CsRhS2 (C2/m) | HSE06 hybrid DFT | calculated band-gap energy 2.13 eV
Ni3AsS, (010) film, about 13 Å thick (on the ordered crystal's own axes) | GAM | calculated band-gap energy 0.00 eV
Ga₂Ca₃Ge₂ (Immm, No. 71) | HSEsol | calculated band-gap energy 0.00 eV
AlRu₂Sc₃ (P4/mmm, No. 123), (101) slab, 6.1 Å thin film | DFT (PBEsol) | calculated band-gap energy 0.00 eV
Sr3Au4Cu2 (C2/m), (110) surface, 8.3 Å film | HSE06 hybrid DFT | calculated band-gap energy 0.00 eV
KHSe₃ (P1̄, No. 2), (001) slab, 18.9 Å thin film | DFT (PBEsol) | calculated band-gap energy 0.89 eV
MnPdO4 (C2/m), sheet, 1 layer | r2SCAN+rVV10 (remark: not the ground state) | calculated band-gap energy 1.64 eV
InCdTlBr₆ (P312, No. 149), (112̄0) slab, 14.0 Å thin film | HISS | calculated band-gap energy 4.27 eV
silver thioaluminate (Pna2₁, No. 33), (010) slab, 7.9 Å thin film | mBEEF | calculated band-gap energy 2.78 eV [measured: bulk AgAlS2 (I-42d): band gap = 3.13 eV (single crystal, room-temperature gap)]
copper germanium selenide (Cc, No. 9) | HSE12s | calculated band-gap energy 0.88 eV [measured: band gap = 0.81 eV (300 K, optical absorption edge)]
AuPdSrAsSb (P4/nmm, No. 129) | HSE06 hybrid DFT | calculated band-gap energy 0.00 eV
ZnCoRhTa (F4̄3m, No. 216) | TM | calculated band-gap energy 0.00 eV
Pb₆CdZnZr₁₀ (P3̄1m, No. 162) | HSE06 hybrid DFT | calculated band-gap energy 0.00 eV
PtIrYSi₂ (P4/nmm, No. 129) | OFR2 | calculated band-gap energy 0.00 eV
GaAlSb₂O₈ (P2, No. 3) | DD-r2SCANH | calculated band-gap energy 4.58 eV
WNbGe₂Si₂ (C2/m, No. 12), (100) slab, 8.1 Å thin film | r2SCAN meta-GGA | calculated band-gap energy 0.00 eV